DFT results

LDA predicts that NbSb6O12 in R-3, no. 148 has a DOS near EF (about ±0.4 eV) of 0.303 states/eV per atom.

HSE predicts that Mo2IrAg2Pt3 in Pmm2, no. 25 ([001] axis strained uniaxially by -2%) has a volume per atom of 15 Å^3/atom.

GGA-PBEsol predicts that WNi7 in Fm-3m has a formation energy from the elements of 0.0 eV/atom.

GGA-PBEsol gives K2PdSe2 in Immm a computed minimum direct band gap of 1.279 eV.

HSE predicts that In5AlP2As4 in P4mm (+1% uniaxial strain along [110]) has a DOS near EF (about ±0.4 eV) of 0.352 states/eV per atom.

AM05 gives Y3BiO6 in R-3, no. 148 a computed minimum direct band gap of 2.888 eV.

PET-MAD-S 1.6 (machine-learned potential) gives Pt10SnPb in Pmmm a bulk modulus of 189 GPa.

RPA@r2SCAN predicts that TiTa2Mo in P4/mmm has a formation energy from the elements of 0.0 eV/atom.

RPA@r2SCAN gives IrGe in P6_3mc, no. 186 a formation energy from the elements of 0.3 eV/atom. As measured, IrGe (Pnma) has a formation enthalpy of -66.21 kJ/mol (direct synthesis calorimetry).

PET-OMat-S (machine-learned potential) gives Mg3Cd3S4Se2 in P3m1, no. 156 (+3% equibiaxial strain in (0001)) a strain energy per atom of 11.85 meV/atom and a mean in-plane stress (negative in compression) of 2.383 GPa.

GGA-PBEsol gives Tl2MnF6 in P-3m1, no. 164 (remark: doubtful) an electron effective mass m* of 4.64 m₀.

r²SCAN predicts that ordered AlP0.75Sb0.25 in P-4m2, no. 115 has an electron effective mass m* of 0.29 m₀.

HSE gives Ca2NiN2 in C2/m (remark: doubtful) a computed minimum direct band gap of 0.662 eV.

Hartree-Fock gives MgZn6Te7 in R3m, no. 160 (remark: doubtful: the k-mesh, or the interpolation on it, may be too coarse) a computed minimum direct band gap of 8.256 eV.

GGA-PBEsol predicts that Pb2ZnS2Se in Cmc2_1, no. 36 has a formation energy from the elements of -0.5 eV/atom.

GGA-PBEsol gives Rb3CrH6 in Fm-3m, no. 225 (remark: without LO-TO splitting) a highest Γ-point phonon frequency of 1600 cm⁻¹.

r²SCAN gives Sn4H8N2S2 in C2/c, no. 15 (ε_biax = +2% in the (001) plane, all other strains zero) a harmonic mean of the directional hole effective masses of 2.667 m₀.

GGA-PBEsol predicts that TaRhCoZn in F-43m, no. 216 (+1.2% equibiaxial strain in (110)) has a net magnetic moment μ of 0.2 μB/atom.

GGA-PBEsol gives LiNCO in R-3 a volume per atom of 13 Å^3/atom.

PBEsol+D3 gives CTe2 in Pbcn, no. 60 a volume per atom of 30 Å^3/atom.

HSE predicts that Ir7RhNi2 in P3m1, no. 156 ([0001] axis strained uniaxially by -1.5%) has a computed energy gap of 0.0 eV.

LDA gives SeO3 in Cmcm, no. 63 (under 1 GPa) (remark: doubtful: it relaxed to a cell whose proportions differ from the given one's by over 8%) an electron effective mass m* of 0.54 m₀.

r²SCAN predicts that InSn2TaO6 in Fm-3m has a harmonic mean of the directional hole effective masses of 0.472 m₀ and a median optical transition energy of 5.578 eV.

LDA predicts that C6H4BCl3N2Se in C2/m, no. 12 (under 3 GPa) (remark: doubtful) has a harmonic mean of the directional hole effective masses of 1.858 m₀.